{"formula": "Sm2ScV3O12", "sg": "I41/amd", "xc": "r2SCAN meta-GGA", "volume [Å³ per atom]": 13.3}
{"formula": "Ag3MoO3F3", "sg": "R3", "xc": "r2SCAN meta-GGA", "volume [Å³ per atom]": 13.9}
{"formula": "CrVO4-type indium phosphate", "case": "temperature: 300", "xc": "Boltzmann equation in PET-MAD (on a structure that the potential relaxed and DFT didn't)", "free path beyond which half of the heat is carried at 300 K by the Boltzmann equation in a learned potential [nm]": 36.0}
{"formula": "Sb2O2(CO3)", "sg": "Fdd2", "xc": "r2SCAN meta-GGA", "energy of formation [eV per atom]": -1.31}
{"formula": "La4Bi2O6(SO4)Se2", "sg": "Pc", "xc": "r2SCAN meta-GGA", "calculated least direct gap [eV]": 1.10}
{"formula": "Tl2PbS2", "sg": "R-3m", "xc": "optB86b-vdW", "volume [Å³ per atom]": 28.7}
{"formula": "YBiAl2O6", "sg": "R3", "xc": "HSE06 hybrid DFT", "calculated least direct gap [eV]": 4.35, "calculated band gap with spin-orbit coupling [eV]": 3.81, "density [g/cm³]": 7.08, "energy above competing phases [meV/atom]": 81}
{"formula": "Sr3Ag2", "sg": "R-3", "xc": "r2SCAN+rVV10", "density [g/cm³]": 4.55, "energy above competing phases [meV/atom]": -1, "cohesive energy [eV/atom]": 2.65, "states at Fermi level [per eV per atom]": 0.64}
{"formula": "Sr4AlSi7", "sg": "R3", "xc": "r2SCAN, from the Fermi surface", "mean plasma frequency [eV]": 1.97}
{"formula": "Na3AgHf2O6", "sg": "C2/m", "xc": "r2SCAN meta-GGA", "shear modulus [GPa]": 47, "Young's modulus [GPa]": 122}
{"formula": "HfTa15O35", "sg": "P1", "xc": "r2SCAN meta-GGA", "volume [Å³ per atom]": 12.9}
{"formula": "Na4IrGe", "sg": "P4/nmm", "xc": "r2SCAN meta-GGA", "net moment [μB per atom]": 0.00}
{"formula": "PtTe", "sg": "R-3m", "xc": "optB86b-vdW", "density [g/cm³]": 11.57, "energy above competing phases [meV/atom]": 0, "states at Fermi level [per eV per atom]": 0.51}
{"formula": "BaZnSi", "sg": "P63/mmc", "xc": "r2SCAN meta-GGA", "lowest plasma frequency of any direction [eV]": 1.24, "highest plasma frequency of any direction [eV]": 2.36, "root-mean-square Fermi velocity [10⁵ m/s]": 4.60, "resistivity times mean free path [10⁻¹⁶ Ω m²]": 55.5, "resistivity times mean free path, along the best axis [10⁻¹⁶ Ω m²]": 43.1, "resistivity times mean free path, along the worst axis [10⁻¹⁶ Ω m²]": 130.7}
{"formula": "Sc4Re5Al3", "sg": "P-6m2", "xc": "r2SCAN meta-GGA", "remark": "the magnetic order is undecided", "largest atomic moment [μB]": 0.17, "magnetisation [T]": 0.06, "size of the spin polarisation at Fermi level [%]": 6, "lead of parallel spins over the best other order [meV per magnetic atom]": 0.0}
{"formula": "PbAcF5", "sg": "P1", "xc": "the learned potential PET-MAD, at its own relaxed structure and not DFT's", "volume in a learned potential, at its own relaxed structure [Å³ per atom]": 16.11, "formation energy in a learned potential, at its own relaxed structures [eV per atom]": -3.633, "energy above rivals in a learned potential, at its own relaxed structures [meV per atom]": 106}
{"formula": "Co2AsO6", "sg": "P312", "xc": "r2SCAN meta-GGA", "net moment [μB per atom]": 0.56}
{"formula": "HfVP", "sg": "I4/mmm", "case": "wavelength: 450, thickness: 10", "xc": "PBEsol, from the optical spectrum", "plasma energy of the free electrons [eV]": 3.55}
{"formula": "Rb2At6IBr", "sg": "P1", "xc": "r2SCAN, of the electrons alone, at long wavelengths", "birefringence": 0.877, "refractive index": 2.246}
{"formula": "K2TeI6 (potassium hexaiodotellurate)", "sg": "P21/c", "xc": "HSE06 hybrid DFT", "calculated band gap [eV]": 2.18, "experiment": "optical gap 1.38 eV (optical)"}
{"formula": "SiCl2 (silicon dichloride)", "sg": "Cmcm", "xc": "r2SCAN+D4", "energy of formation [eV per atom]": -1.15}
{"formula": "SrGeB2O6", "sg": "P1", "xc": "r2SCAN meta-GGA", "highest zone-centre line's slope with pressure [cm⁻¹ per GPa]": -10.45, "highest zone-centre line's Grüneisen parameter": -0.48, "slope with pressure of the highest Raman-active line [cm⁻¹ per GPa]": -10.45, "bulk modulus under hydrostatic pressure [GPa]": 50, "highest vibration at Γ, without the longitudinal shift [cm⁻¹]": 1081}
{"formula": "TlPbSCl", "sg": "P-1", "xc": "HSE06 hybrid DFT", "calculated band gap [eV]": 1.85}
{"formula": "RbKAsP2", "sg": "Fmmm", "xc": "r2SCAN+rVV10", "calculated Kane energy of the transition across the least direct gap [eV]": 0.04}
{"formula": "BiCuSe2", "sg": "R-3m", "xc": "r2SCAN, of the electrons alone", "refractive index": 5.213, "birefringence": 0.183}
{"formula": "ordered Mg0.4Zn0.6Pd", "sg": "P4/mmm", "xc": "r2SCAN meta-GGA", "energy of formation [eV per atom]": -0.64}
{"formula": "Pb2MgF6", "sg": "Aea2", "xc": "r2SCAN meta-GGA", "density [g/cm³]": 7.41, "energy above competing phases [meV/atom]": -4, "cohesive energy [eV/atom]": 4.39}
{"formula": "K2NiF4-type CaNdAlO4", "sg": "I4mm", "xc": "PBEsol, Reuss's bound at 300 K", "Reuss bulk modulus at 300 K by PBEsol [GPa]": 162}
{"formula": "Cu2ZrTeI4", "sg": "I4", "xc": "DFT (PBEsol)", "net moment [μB per atom]": 0.00}
{"formula": "RbInSe2", "sg": "I-42d", "xc": "r2SCAN+rVV10", "net moment [μB per atom]": 0.00}
{"formula": "NbOBr2 (niobium oxide dibromide)", "sg": "P-1", "xc": "r2SCAN+D4", "density [g/cm³]": 4.79, "energy above competing phases [meV/atom]": -43}
{"formula": "KThSe4", "sg": "Pmmm", "case": "wavelength: 420, thickness: 10", "xc": "r2SCAN+rVV10, from the optical spectrum", "plasma energy of the free electrons [eV]": 4.83}